{"formula": "BaPt2CuAgAu", "sg": "Cccm, #66", "case": "superlattice with 1/1 periodicity", "xc": "r2SCAN", "calculated density [g/cc]": 12.36, "average distance from each atom to its closest neighbor [angstrom]": 2.790, "lattice parameter a [angstrom]": 5.450, "lattice parameter b [angstrom]": 10.03, "unit cell dimension c [angstrom]": 8.810, "average bond length from Cu to its 8 closest atoms [angstrom]": 2.733}
{"formula": "MgTaPtAu", "sg": "P4mm, #99", "case": "superlattice with 3/3 periodicity", "xc": "PBEsol", "bulk modulus B0 [GPa]": 158}
{"formula": "In2Ga2AsPSb2", "sg": "P2, #3", "case": "superlattice with 1/1 periodicity", "xc": "PBEsol+D3", "calculated energy band gap [eV]": 0.00}
{"formula": "TaNbCrMoC2", "sg": "P3m1, #156", "case": "superlattice with 2/2 periodicity", "xc": "r2SCAN", "ΔEf [eV atom⁻¹]": -0.30}
{"formula": "Pt10SnPb", "sg": "Pmma, #51", "case": "superlattice with 2/2 periodicity", "xc": "PBEsol", "average DOS within approximately ±0.4 eV of the Fermi level [states/eV per atom]": 0.846}
{"formula": "TaNbMo8", "sg": "P4/m", "case": "1 + 1 superlattice", "xc": "SevenNet-0 (machine-learned potential)", "cell volume per atom [A^3/atom]": 16.4}
{"formula": "Rb2Al2AsP", "sg": "P2/m, #10", "case": "superlattice with 1/1 periodicity", "xc": "HSE06", "average bond length from P to its 3 closest atoms [angstrom]": 2.463, "average bond length from As to its 3 closest atoms [angstrom]": 2.536}
{"formula": "InSH", "sg": "Pm", "xc": "rev-vdW-DF2", "cell volume per atom [A^3/atom]": 22.8}
{"formula": "In2Se", "sg": "R-3m, #166", "xc": "r2SCAN", "cell volume per atom [A^3/atom]": 27.5}
{"formula": "tetragonal rutile VO2", "experiment": "volume = 9.77 Å³/atom (diffraction)", "xc": "PBEsol", "cell volume per atom [A^3/atom]": 9.6}
{"formula": "CoCuAuNi2", "sg": "Pmn21, #31", "case": "superlattice with 2/2 periodicity", "xc": "MACE-MPA-0 (machine-learned potential)", "cell volume per atom [A^3/atom]": 12.7}
{"formula": "HfTiO", "sg": "P2/m, #10", "case": "superlattice with 1/1 periodicity", "xc": "HSE06", "calculated energy band gap [eV]": 0.00}
{"formula": "Bi2TaVO8", "sg": "I-4m2", "case": "1 + 1 superlattice", "xc": "r2SCAN", "cell volume per atom [A^3/atom]": 15.1}
{"formula": "TaCoNiAl", "sg": "P3m1", "case": "3 + 3 superlattice", "xc": "EAM (force field)", "cell volume per atom [A^3/atom]": 13.7}
{"formula": "delafossite AgAlO2", "sg": "R-3m, #166", "experiment": "AgAlO2 (P63/mmc): volume = 11.09 Å³/atom (diffraction)", "xc": "r2SCAN", "cell volume per atom [A^3/atom]": 11.0}
{"formula": "HfZrAl3", "sg": "Cc", "case": "2 + 2 superlattice", "xc": "vdW-DF3-opt1", "calculated energy band gap [eV]": 0.00}
{"formula": "rhombohedral Ni3C", "experiment": "Ni3C (hexagonal, R-3c): formation enthalpy = 36 kJ/mol (298 K)", "xc": "RPA@r2SCAN", "ΔEf [eV atom⁻¹]": 0.13}
{"formula": "RuPS", "sg": "P21/c, #14", "xc": "SevenNet-l3i5 (machine-learned potential)", "cell volume per atom [A^3/atom]": 15.2}
{"formula": "LiTlCl4", "sg": "C2/m, #12", "xc": "rev-vdW-DF2", "remark": "doubtful", "hole conductivity effective mass (directional harmonic mean) [mₑ]": 1.368}
{"formula": "CsRb3Pt2Bi2Sb2", "sg": "Cm", "case": "2 + 2 superlattice", "xc": "PBEsol", "remark": "doubtful: it relaxed to a cell whose proportions differ from the given one's by over 8%", "ΔEf [eV atom⁻¹]": -0.40}
{"formula": "Ba2Mg4CoPt", "sg": "Amm2, #38", "case": "superlattice with 1/1 periodicity", "xc": "r2SCAN", "average DOS within approximately ±0.4 eV of the Fermi level [states/eV per atom]": 0.558, "spin polarization ratio near the Fermi energy [%]": -6.70, "maximum spin magnetic moment on a single atom [Bohr magnetons]": 1.659}
{"formula": "Cr3Si-type V3Ni", "xc": "PBEsol+DMFT", "maximum long-time d-shell magnetic moment in the paramagnetic phase [Bohr magnetons]": 0.314, "largest instantaneous d-shell moment m_inst [Bohr magnetons]": 1.906, "mass enhancement factor": 1.370}
{"formula": "L12 TaRh3", "xc": "PBEsol+DMFT", "maximum long-time d-shell magnetic moment in the paramagnetic phase [Bohr magnetons]": 0.065, "largest instantaneous d-shell moment m_inst [Bohr magnetons]": 1.263, "mass enhancement factor": 1.130}
{"formula": "Pt2AgIn", "sg": "P4/mmm, #123", "xc": "MACE-MPA-0 (machine-learned potential)", "C44 [GPa]": 63.38, "highest Γ-point phonon frequency of the simulation cell [cm-1]": 165.4, "polycrystalline Poisson's ratio ν (Hill average)": 0.365, "longitudinal wave speed cL in a polycrystal [km s⁻¹]": 3.642, "vt (polycrystal) [km s⁻¹]": 1.681, "Debye temperature ΘD from the average sound velocity [K]": 218.5}